Computed values

At the r²SCAN level, Cu: the Cu(111) surface with 1 O and 1 Si added, structure 2f30c5 shows an energy referenced to the starting point of 0.01 eV. At the LDA level, Ba₂ThC₆ (C2/c) (compare: mixture) shows a calculated E_g (LDA) of 0.00 eV. According to r²SCAN+rVV10, Pt₂B (P6₃/mmc) has a net magnetization of 0.00 Bohr magnetons per atom. According to r²SCAN+rVV10, BPSe₂S₂ (C2) has a compression modulus of 40 GPa. According to HSE06, Th3O4Se2 (I4/mmm) has a calculated minimum vertical gap between the valence and conduction bands of 2.01 eV. According to r²SCAN+rVV10, a (111)-oriented surface of Cd₂SiO₄ (cadmium orthosilicate) (Fddd) has a semilocal ionization energy of 5.61 eV and an electron affinity (semilocal DFT) of 3.44 eV. At the r²SCAN level, the LaPdGe₂ (110) surface (Cmcm) shows an electron work function of 3.09 eV. At the VASP (PBEsol with hybrid band edges) level, a crystal of GaAs with zinc doping of 10^20.3 per cm³, thermally annealed at 475 °C following 950 °C growth at anion share 0.6 under hydrogen at 10^−1 bar (remark: in holes, at the solubility limit) shows a log10 doping limit (cm⁻³) of 20.20. At the r²SCAN level, CaRh₂Si₂ (I4/mmm) shows a cell volume per atom of 16.6 Å^3/atom. At the r²SCAN level, the (001) surface of Ca3Mg4Si4 (I4/mmm) (remark: on (001), nearest to Ca and Si) shows a kinetic barrier to dissociative adsorption of H₂ gas with the r2SCAN meta-GGA of 0.47 eV, an E_TS(H₂ dissociation, r²SCAN) of 0.47 eV and an E_FS(H₂ dissociation, adjacent fragments, r²SCAN) of 0.17 eV. According to r²SCAN+rVV10, TlI (thallium monoiodide) (Fm-3m) has a D_calc of 6.55 g/cm^3, a formation energy with respect to competing phases of 20 meV/atom and an E_coh per atom of 2.61 eV per atom. In experiments on TlI (Cmcm), the density is 7.09 g/cm³ (288 to 298 K) and the cohesive energy is 425 kJ/mol, or 2.2 eV per atom (heats of formation). According to r²SCAN+rVV10, GaZrTe (P4/nmm) has a formation energy from the elements of -0.80 eV per atom. According to r²SCAN, Ni₆SnGe₃Si₂ (Pmn2₁) has a cell volume per atom of 13.4 Å^3/atom. At the r²SCAN+rVV10 level, Pb5V3O12Cl (P63/m) shows a cell volume per atom of 15.9 Å^3/atom. Experiment gives it a volume of 15.98 Å³/atom (diffraction). At the PBE level, the ThGa (101) surface (Pnma) shows a surface energy γ of 1.29 J/m2. At the r²SCAN+rVV10 level, CuGeI₃ (P2₁/m) shows a calculated minimum vertical gap between the valence and conduction bands of 0.83 eV. According to r²SCAN+rVV10, LuRhPo (F-43m) has a formation energy from the elements of -0.95 eV per atom. At the r²SCAN+rVV10 level, LuRhBi (F-43m) shows a calculated band gap E_g of 0.00 eV. According to the study of doping limits (r²SCAN, against HSE06's band edges), La3Lu3Se7S2 (P21/m) has a p-type Fermi level limit above E_v of -0.29 eV, an n-type dopability limit below the conduction-band minimum (CBM) of -0.26 eV and a higher of the two doping limits, each measured into the gap from its band edge of -0.26 eV. According to r²SCAN, Li₃Ba₄SiP₂ (R3m) has a D_calc of 3.41 g/cm^3 and an E_coh per atom of 3.19 eV per atom. At the r²SCAN level, ZnAl (P4/nmm) shows a D_calc of 5.06 g/cm^3, a formation energy with respect to competing phases of 23 meV/atom, an E_coh per atom of 2.51 eV per atom and a density of states at the Fermi energy of 0.28 per eV per atom. At the DFT code (PBEsol) level, the Si(001) slab with an additional 1 As, 2 Cl and 2 H (config. 774663) shows an energy referenced to the starting point of -0.78 eV. At the DFT code (PBE) level, CoSi₂-contacted silicon with a type-B interface and 1/3 B occupancy of plane 2 at a doping level of 3×10²⁰/cm³ shows a W_sep of 2.65 J/m2, a depth of the electron chemical potential in the slab's own bands of 0.071 eV, a log10 of the n-type specific contact resistivity of -8.57 Ω cm² and a log₁₀ of the contact resistivity for p-type doping of -9.22 Ω cm². According to r²SCAN+rVV10, TlCuBeSe2 (I-4m2) has a calculated band gap E_g of 0.66 eV. At the r²SCAN-D4 level, CHA-type SiO2 with 1 S bridges shows a volumetric elastic modulus of 40.6 GPa and a binding energy of H₂O of 39.6 kJ/mol. According to r²SCAN, a (331)-oriented surface of Ag (metallic silver) (Fm-3m) has an electron work function of 4.14 eV. In the lab, Ag (Fm-3m) shows a work function of 4.26 eV (pure bulk). At the PBE level, the F-Si(O)-Si-OH dimer structure shows a ΔE(strain + steric) of 0.93 eV per dimer. At the VASP (PBE, half hole) level, the CH₂-bridged Si dimer with Cl on the left atom and NH₂ on the right at −1% applied strain shows a ΔE_B(N 1s) of -0.77 eV. At the r²SCAN with independent particles and HSE06's gap level, TaBO4 (I41/amd) (gap: HSE06, wavelength: 589, thickness: 500) shows an independent-particle electronic dielectric constant of 4.39. At the DFT code (r²SCAN) level, the NV⁻ center in diamond under (−0.5, −0.5, +0.25)% strain shows a radiative recombination lifetime of 20.3 ns and a Stark dipole (z component) of 2.61 D. At the HSE06 level, CsSrSb (P4/nmm) shows a calculated minimum vertical gap between the valence and conduction bands of 2.06 eV. At the VASP (PBEsol with hybrid band edges) level, sodium-doped CdTe with a dopant concentration of 10^19.5 cm⁻³, grown at 900 °C and anion share 1 shows a log₁₀ of the free-hole density n_h in cm⁻³ of 17.42 and a log10 of the number of compensating elementary charges per cm³ of 19.06.